DFT results

crystal, space group, method, bulk modulus [GPa], measured
Ru, -, rev-vdW-DF2, 328, bulk modulus = 320.8 GPa (300 K)
L12 Ni3Fe, -, DFT (LDA), 251, -
β-SiC, -, r²SCANh, 233, bulk modulus = 225 GPa (cubic)
NaI, Fm-3m, OFR2, 18, "bulk modulus = 15.1 GPa (NaCl structure, 298 K, adiabatic)"
α-NiS, -, OFR2, 149, "bulk modulus = 156 GPa (NiAs type, diamond-anvil powder XRD)"
LiH, #225, HSEsol, 38, "bulk modulus = 35.3 GPa (polycrystal, 298 K, isothermal, 6Li isotope, Born-Mayer fit, static compression)"
rock-salt AgCl, -, MS2, 49, "bulk modulus = 46.3 GPa (230 K, derived from single-crystal elastic constants)"
Rh, Fm-3m, PBE+D3, 283, bulk modulus = 269 GPa
Mo, -, DFT (LDA), 295, bulk modulus = 272.5 GPa (300 K)
cubic Lu2O3, -, PBE0, 160, "bulk modulus = 161 GPa (powder, sonic resonance)"
orthorhombic CoP, -, r²SCAN+D3, 210, -
α-Sn, Fd-3m, B3LYP, 36, bulk modulus = 42.6 GPa (α (diamond cubic))
SnNb2C MAX phase, #194, PBE0, 185, bulk modulus = 180 GPa (MAX phase)
ε-FeSi, P213, OFR2, 240, "bulk modulus = 172 GPa (B20, powder, X-ray diffraction in multianvil apparatus)"
VCeO4, #141, BLYP, 88, "bulk modulus = 112 GPa (powder, high-pressure XRD)"
xenotime TbPO4, -, HSEsol, 160, -